{"formula": "PtScSi", "sg": "#62", "xc": "r2SCAN meta-GGA", "volume [Å^3/atom]": 16.6}
{"formula": "FeZnGa2", "sg": "P42/mnm", "xc": "r2SCAN meta-GGA", "volume [Å^3/atom]": 15.7}
{"formula": "AlCo₂Cu₃O₆", "sg": "#164", "xc": "r2SCAN+U", "volume [Å^3/atom]": 9.9}
{"formula": "RuV", "sg": "#129", "experiment": "RuV (Pm-3m): volume 13.37 Å³/atom (diffraction)", "xc": "r2SCAN meta-GGA", "volume [Å^3/atom]": 13.4}